DFT results

simple cubic Ge by rSCAN -> V/N 19 Å3/atom; vs experimental value: Ge (Fd-3m): volume 22.63 Å³/atom (diffraction)
YGePI2 in P-6m2, at 6 GPa by MS2 -> calculated band gap 0.3 eV
SiGe in Pmma, at 3 GPa by GW (G0W0@PBEsol) -> calculated direct gap Eg,dir 1.000 eV
B6N5P in P-6m2, at 2 GPa by r2SCAN+D3(BJ) -> V/N 10 Å3/atom
Sn3PtS7Se in R3m, +1% axial strain along [0001] at fixed cross-section by HSE06@PBE -> calculated direct gap Eg,dir 1.522 eV
β-Sn by SevenNet-l3i5 (machine-learned potential) -> V/N 28 Å3/atom; vs experimental value: volume 27.06 Å³/atom (298 K, diffraction)
wurtzite GaP in P63mc by DFT (LDA) -> single-crystal elastic constant C33 193.4 GPa, single-crystal elastic constant C44 44.26 GPa, Hill-averaged Poisson ratio 0.240, empirical Vickers hardness estimate 8.179 GPa, longitudinal sound velocity vl (polycrystalline) 6.141 km/s, polycrystalline transverse sound velocity 3.590 km/s; vs experimental value: GaP (F-43m): Poisson's ratio 0.31 (single crystal), Knoop hardness 9.5 GPa, longitudinal speed of sound 6.32 km/s (298 K), transverse speed of sound 3.75 km/s
SnMoO4 in Cmmm, +1% biaxial strain in the (001) plane by DFT-PBE -> D(E) averaged from about 0.2 eV below to about 0.2 eV above EF 0.314 states/eV per atom, spin polarization near EF 86.81 %, largest atomic spin magnetic moment 1.678 μ_B, energy relative to the unstrained structure 1.872 meV per atom, average in-plane stress (tensile positive) 2.800 GPa
Pb6O in P-31c, (0001) plane strained biaxially by -3%, remaining dimensions unchanged by MACE-MPA-0 (machine-learned potential) -> energy relative to the unstrained structure 15.51 meV per atom, average in-plane stress (tensile positive) -3.309 GPa
Au2Ga2SSe3 in P3m1 by PBE+D3(BJ) -> D(E) averaged from about 0.2 eV below to about 0.2 eV above EF 0.566 states/eV per atom
anti-Ruddlesden–Popper Ca4As2O in I4/mmm by TPSS -> conduction-band effective mass 0.27 mₑ
Hf2TiNbN4 in Cmmm by DFT-PBEsol -> enthalpy of formation -1.8 eV/atom
rocksalt LiCl in Fm-3m by vdW-DF -> relative energy E_rel (reference: I4/mmm structure) -65.29 meV per atom
Zr2Ni2ZnGe in Amm2 by MACE-MPA-0 (machine-learned potential) -> bulk modulus K 129 GPa
WMoO6, sheet, +2% uniaxial strain in its plane, at right angles to a shortest lattice vector by WC (remark: doubtful) -> CBM depth below vacuum 7.3 eV
fcc Ir in Fm-3m, at 3 GPa by RPBE -> D(E) averaged from about 0.2 eV below to about 0.2 eV above EF 0.975 states/eV per atom, Fermi-surface average of vF 7.508 10⁵ m/s, intraband plasma frequency ωp (isotropic average) 10.37 eV, mean ρ0 × λ over crystal directions 3.745 10⁻¹⁶ Ω m²; vs experimental value: Ir (Fm-3m): product of resistivity and mean free path 3.8 10⁻¹⁶ Ω m² (film, 295 K, by Fuchs' model, Fuchs-Sondheimer fit of resistivity against thickness)